Compound & Symmetry & Case & Functional & Remark & Result & experiment \\
\hline
triclinic ordered Mg$_{0.2}$Cd$_{0.8}$Te$_{0.4}$Se$_{0.6}$ & P1, no. 1 & - & DFT (r2SCAN) & - & direction-averaged hole mass m$_{h}$ (harmonic mean) 0.311 m0 & - \\
rhombohedral LaF$_{2}$I & R$\bar{3}$m, no. 166 & - & r²SCAN+rVV10 & - & calculated VBM–CBM gap 3.5 eV & - \\
trigonal PdNiReSe$_{6}$ & P312, no. 149 & lattice parameters set to MnNiPdSe$_{6}$ values & PBEsol+DMFT & - & maximum dynamically screened moment of a d shell in the paramagnetic state 0.130 Bohr magnetons; largest instantaneous d-shell moment m$_{inst}$ 1.086 Bohr magnetons; QP mass enhancement 1.061 & - \\
tetragonal GaCu$_{2}$BS$_{4}$ & I$\bar{4}$, no. 82 & - & DFT (PBEsol) & - & ε(0) 10 & - \\
monoclinic InAlGaB$_{2}$N$_{5}$ & Cm, no. 8 & (001)-plane biaxial strain: -0.8% & DFT (r2SCAN) & without LO-TO splitting & top zone-centre optical mode 1012 1/cm & - \\
rhombohedral PtNiF$_{6}$ & R$\bar{3}$, no. 148 & - & DFT (LDA) & - & highest Gamma-point phonon wavenumber of the calculated cell 586.6 1/cm; largest local spin magnetic moment μ$_{spin}$ 1.546 Bohr magnetons & - \\
tetragonal HfGeO$_{4}$ & I$\bar{4}$m2, no. 119 & - & revTPSS & - & V/N 13 A^3/atom & HfGeO4 (I41/a): volume = 10.34 Å³/atom (diffraction) \\
rhombohedral Bi$_{3}$AsSe$_{6}$ & R3m, no. 160 & (0001)-plane biaxial strain: -1% & r²SCAN+D4 & - & calculated VBM–CBM gap 0.4 eV & - \\
hexagonal InMoTaC & P$\bar{6}$m2, no. 187 & - & hybrid DFT (HSE06) & - & formation enthalpy -0.3 eV atom⁻¹ & - \\
Y2HfN3 & P-3m1 & - & DFT (PBEsol) & - & minimum optical phonon frequency ω$_{min}$ at the Γ point (imaginary modes negative) 109.2 1/cm; ab-plane electron-phonon resistivity at room temperature 13.16 uOhm cm; c-axis resistivity due to electron-phonon scattering at room temperature 16.13 uOhm cm; electron-phonon coupling parameter 0.357; electronic MFP λ$_{e}$ (T = 300 K) 11.60 nm & - \\
trigonal Mo$_{3}$S$_{2}$Se$_{4}$ & P$\bar{3}$m1, no. 164 & - & rVV10 & - & formation enthalpy -0.5 eV atom⁻¹ & - \\
delafossite CuGaO2 & R-3m & +1% biaxial strain in the (10-10) plane, other dimensions held & GW (G0W0 from PBEsol) & - & calculated VBM–CBM gap 2.0 eV & unstrained CuGaO2 (R-3m): band gap = 2.55 eV (powder, optical absorption) \\
trigonal ordered Cd$_{0.125}$Zn$_{0.875}$S$_{0.5}$Se$_{0.5}$ & P3m1, no. 156 & - & PET-OMat-S (machine-learned potential) & - & c$_{44}$ 24.04 GPa; Hill-averaged Poisson ratio 0.298; v$_{L}$ (polycrystal) 4.545 km s⁻¹; shear sound speed (polycrystalline) 2.440 km s⁻¹; Θ$_{D}$ (elastic) 286.9 K & - \\
Sr2OI2 & Ibam & -1% biaxial strain in the (100) plane & DFT (r2SCAN) & - & E(ε) − E(0) 0.794 meV per atom; average in-plane stress (σ$_{xx}$ + σ$_{yy}$)/2 (tensile > 0) -0.389 GPa & - \\
hexagonal PdTi$_{6}$Sb$_{2}$ & P$\bar{6}$2m, no. 189 & - & PET-OMAD-S (machine-learned potential) & - & c$_{44}$ 71.17 GPa; Hill-averaged Poisson ratio 0.316; v$_{L}$ (polycrystal) 5.370 km s⁻¹; shear sound speed (polycrystalline) 2.783 km s⁻¹; Θ$_{D}$ (elastic) 356.9 K & - \\
monoclinic WNi$_{3}$B$_{4}$ & Cm, no. 8 & - & DFT (PBEsol) & - & V/N 9 A^3/atom & - \\
V$_{2}$CGe MAX phase & - & - & DFT (r2SCAN) & - & ab-plane electron-phonon resistivity at room temperature 28.45 uOhm cm; c-axis resistivity due to electron-phonon scattering at room temperature 31.80 uOhm cm; electron-phonon coupling parameter 0.495; electronic MFP λ$_{e}$ (T = 300 K) 4.498 nm & resistivity = 36 μΩ cm (300 K), resistivity = 21 μΩ cm (295 K) \\
trigonal AlAsSiSe & P3m1, no. 156 & uniaxial ε_[11$\bar{2}$0] = +2%, ε$_{⊥}$ = 0 & HSE06+D3 & - & calculated lowest direct bandgap 2.150 eV; E(ε) − E(0) 3.535 meV per atom; applied uniaxial stress (σ > 0 for tension) 2.292 GPa & - \\
orthorhombic YMg$_{5}$ & Cmmm, no. 65 & [001]–[100] shear strain: +1.2% & revTPSS & - & average DOS within approximately ±0.2 eV of the Fermi level 0.588 states/eV per atom; E(ε) − E(0) 0.363 meV per atom; τ 0.408 GPa & - \\
monoclinic ordered Mg$_{0.5}$Hg$_{0.5}$S & C2/m, no. 12 & - & WC & doubtful: it includes the strain energy of another functional's geometry & formation enthalpy -0.8 eV atom⁻¹ & - \\
cubic ordered W$_{3}$Ge$_{0.5}$Si$_{0.5}$ & Pm$\bar{3}$, no. 200 & - & rMS-RPBEl & - & formation enthalpy 0.0 eV atom⁻¹ & - \\
monoclinic C$_{2}$CuN$_{2}$S$_{2}$ & P2$_{1}$/c, no. 14 & - & DFT (r2SCAN) & - & magnetic moment 0.1 μB/atom & - \\
trigonal BaH$_{2}$CdO$_{2}$Cl$_{2}$ & P3m1, no. 156 & - & evGW0@r²SCAN & - & calculated VBM–CBM gap 5.2 eV & - \\
rhombohedral ZnAgPdCa & R3m, no. 160 & - & DFT (r2SCAN) & - & ab-plane electron-phonon resistivity at room temperature 7.280 uOhm cm; c-axis resistivity due to electron-phonon scattering at room temperature 19.48 uOhm cm; electron-phonon coupling parameter 0.339; electronic MFP λ$_{e}$ (T = 300 K) 12.75 nm & - \\
tetragonal Ti$_{2}$ZrScAs$_{2}$ & I4mm, no. 107 & lattice parameters set to ScZrTi$_{2}$Sb$_{2}$ values & WC & - & average DOS within approximately ±0.2 eV of the Fermi level 0.889 states/eV per atom & - \\
tetragonal Al$_{5}$RuNbTi & P4/mmm, no. 123 & - & HISS & - & average DOS within approximately ±0.2 eV of the Fermi level 0.423 states/eV per atom & - \\
cubic TiMg$_{6}$O$_{8}$ & Fm$\bar{3}$m, no. 225 & - & DFT (PBEsol) & - & minimum optical phonon frequency ω$_{min}$ at the Γ point (imaginary modes negative) 189.9 1/cm; ε$_{∞}$ (isotropic average) 3.575; average lattice thermal conductivity at room temperature 11.84 W m⁻¹ K⁻¹; isotropic average of the lattice thermal conductivity tensor at room temperature in the absence of isotopic disorder 12.07 W m⁻¹ K⁻¹; mean long-wavelength refractive index 1.891; birefringence (n$_{e}$ − n$_{o}$) 0.000 & - \\
V4Ni & C2/m & on the lattice of V4Rh & DFT (LDA) & - & calculated VBM–CBM gap 0.0 eV & - \\
orthorhombic PdSr & Cmcm, no. 63 & - & DFT (PBEsol) & - & V/N 26 A^3/atom & - \\
tetragonal GaV$_{4}$Ge & P4/mmm, no. 123 & (001)-plane biaxial strain: +1% & mBEEF & - & average DOS within approximately ±0.2 eV of the Fermi level 0.792 states/eV per atom; E(ε) − E(0) 2.825 meV per atom; average in-plane stress (σ$_{xx}$ + σ$_{yy}$)/2 (tensile > 0) 2.849 GPa & - \\
MgPt2In & I4/mmm & - & vdW-DF3-opt1 & - & average DOS within approximately ±0.2 eV of the Fermi level 0.251 states/eV per atom; Fermi-surface average of v$_{F}$ 9.896 10⁵ m/s & - \\
monoclinic Cu$_{4}$ScY & C2/m, no. 12 & - & DFT (r2SCAN) & without LO-TO splitting & top zone-centre optical mode 260 1/cm & - \\